Calculated properties

ordered K2Cd0.5Zn0.5Sn (space group Cm, #8) / r²SCAN / volume 36.6 Å3/atom
Ni2CaAs2 (space group P4/nmm, #129), -4.5% (001) biaxial strain / GGA-PBEsol (remark: doubtful: the k-mesh, or the interpolation on it, may be too coarse) / density of electronic states g(E) within roughly 0.2 eV on either side of the Fermi level 0.545 states/eV per atom
CdKRbO2 (space group I4mm, #107), -1.5% (001) biaxial strain / HSE06 / strain perpendicular to the (001) plane 0.859 %
C10H16N4O4 (space group P21/c), at 1 GPa / r2SCAN+D3(BJ) / calculated electronic band gap 3.42 eV
RuNi2Cu3 (space group Pm) / r²SCAN / density of electronic states g(E) within roughly 0.2 eV on either side of the Fermi level 0.981 states/eV per atom
hcp elemental tin / MS0 / volume 26.0 Å3/atom; vs experiment: Sn (I41/amd): volume = 27.06 Å³/atom (298 K, diffraction)
Sn2SrRb2S4 (space group C2/m, #12), +2% (001) biaxial strain / PET-OMAD-S (machine-learned potential) / volume 30.3 Å3/atom
B5P2AsSb2 (space group P1, #1), P1 ordering, 56% unlike pairs / TASK / electron band mass 0.28 mₑ
Y3SiN (space group Cmcm, #63), +1% (001) biaxial strain / r²SCAN / cell length a 3.754 Å / unit cell dimension b 12.31 Å / c-axis lattice parameter 9.215 Å / density ρ 4.816 g/cm^3 / average nearest-neighbor distance ⟨dNN⟩ 2.554 Å / shortest bond length from Y to its first coordination sphere 2.417 Å
SnMo2Se6 (space group Cm, #8), -1.6% (001) biaxial strain / r2SCAN+D3(BJ) / cell length a 12.74 Å / unit cell dimension b 3.367 Å / c-axis lattice parameter 10.34 Å / density ρ 6.620 g/cm^3 / average nearest-neighbor distance ⟨dNN⟩ 2.558 Å / shortest bond length from Mo to its first coordination sphere 2.495 Å
ordered Ti0.5Zr0.5O2 (space group C2/m, #12) / r²SCAN (remark: doubtful) / electron band mass 3.56 mₑ
Ga2CuPd4Mn (space group P4/mmm, #123), pressurized to 1.5 GPa / GGA-PBEsol / density of electronic states g(E) within roughly 0.4 eV on either side of the Fermi level 0.403 states/eV per atom / maximum atom-resolved spin moment 3.696 μB